First-principles data

With r2SCAN, we obtain for SmPd2Ge2 [I4/mmm] a percent a-axis strain at 1% volumetric strain of 0.40 and a percentage lattice strain Δc/c at 1% volume dilatation of 0.20.
Calculations on p-type carriers in KCuO2 [Cmcm] with HSE06 with spin–orbit coupling yield a maximum S²σ/τ at 300 K of 20 ×10¹⁰ W/(m K² s), a maximum S²σ/τ at 600 K of 35 ×10¹⁰ W/(m K² s) and a maximum S²σ/τ at 900 K of 41 ×10¹⁰ W/(m K² s).
With HSE06, we obtain for p-type carriers in Dy2O2S [P-3m1] a S at carrier concentration 1e+18 cm⁻³ and T = 600 K of 688 μV K⁻¹, a S at carrier concentration 1e+19 cm⁻³ and T = 600 K of 489 μV K⁻¹, a S at carrier concentration 1e+20 cm⁻³ and T = 600 K of 292 μV K⁻¹ and a S at carrier concentration 1e+21 cm⁻³ and T = 600 K of 106 μV K⁻¹.
With r2SCAN, we obtain for YPd2Ge2 [I4/mmm] an EPC constant λ of 0.51, a percentage of the electron-phonon coupling constant λ from the three lowest branches of 44 %, a Tc of 0.95 K, a superconducting critical temperature Tc (anisotropic calculation) of 1.0 K, a critical temperature Tc estimated with McMillan's equation of 1.1 K and an Allen-Dynes superconducting critical temperature of 1.1 K.
Calculations on Cu2MnGaS4 [I-42m] with r2SCAN yield an rms atomic displacement of copper per Cartesian direction at 298 K of 0.117 Å, an rms atomic displacement of manganese per Cartesian direction at 298 K of 0.107 Å, an rms atomic displacement of gallium per Cartesian direction at 298 K of 0.100 Å and an rms atomic displacement of sulfur per Cartesian direction at 298 K of 0.099 Å.
Calculations on ordered MgTe0.5S0.5 [R3m] with r2SCAN+rVV10 and r2SCAN yield an electron polaron coupling constant α of 0.748, a conduction-band polaron binding energy of 32 meV, a polaron mass for electrons of 0.30 m0, a Fröhlich polaron coupling constant for holes of 1.46, an Eb (hole polaron) of 64 meV and a polaron effective mass mp* (holes) of 1.4 m0.
Calculations on BaC4O4 [I4/mcm] (absolute temperature 300 K) with r2SCAN yield a frequency at 50% cumulative lattice thermal conductivity for 100 nm grains of 57 cm-1 and a frequency at 90% cumulative lattice thermal conductivity for 100 nm grains of 133 cm-1.
In the lab, WTe2 (Pmn21) shows a Debye temperature of 134 K (from the heat capacity). With r2SCAN+rVV10, we obtain for 2H-WTe2 [P63/mmc] a phonon cutoff frequency of 247 cm-1, a first moment of the normalized phonon density of states of 145 cm-1, a Debye characteristic temperature from the first moment of the phonon spectrum of 279 K, a largest phonon DOS gap of 14 cm-1, a vibrational energy at 0 K of 27.0 meV per atom and a cv at 298 K of 0.163 J/(g K).
Calculations on rock salt EuTe with r2SCAN+rVV10 yield a mean onsite force constant of the europium atoms of 70 N/m and a mean onsite force constant of the tellurium atoms of 76 N/m.
Calculations on ordered SrSe0.8S0.2 [I4/mmm] with r2SCAN+rVV10 and r2SCAN yield a Fröhlich polaron coupling constant for holes of 2.19, an Eb (hole polaron) of 62 meV, a polaron effective mass mp* (holes) of 1.1 m0 and a mean energy of the longitudinal polar phonons of 27 meV.
With r2SCAN with spin–orbit coupling, we obtain for n-type carriers in B1 GaN (remark: The undoped crystal's own electrons and holes change the coefficient by 10 μV/K or more up to 10¹⁸ per cm³ at 900 K, and the second set's often at heavier doping and lower temperature too. Those values hang on the gap, and on giving electrons and holes the same relaxation time. r2SCAN usually makes a gap too narrow. HSE06 gives these bands a gap of 1.90 eV) a S at carrier concentration 1e+18 cm⁻³ and T = 900 K of -533 μV K⁻¹, a S at carrier concentration 1e+19 cm⁻³ and T = 900 K of -359 μV K⁻¹ and a S at carrier concentration 1e+20 cm⁻³ and T = 900 K of -174 μV K⁻¹.
With HSE06, we obtain for p-type carriers in TbCuPb [P63mc] a S at carrier concentration 1e+18 cm⁻³ and T = 900 K of -26 μV K⁻¹, a S at carrier concentration 1e+19 cm⁻³ and T = 900 K of -26 μV K⁻¹, a S at carrier concentration 1e+20 cm⁻³ and T = 900 K of -24 μV K⁻¹ and a S at carrier concentration 1e+21 cm⁻³ and T = 900 K of 9 μV K⁻¹.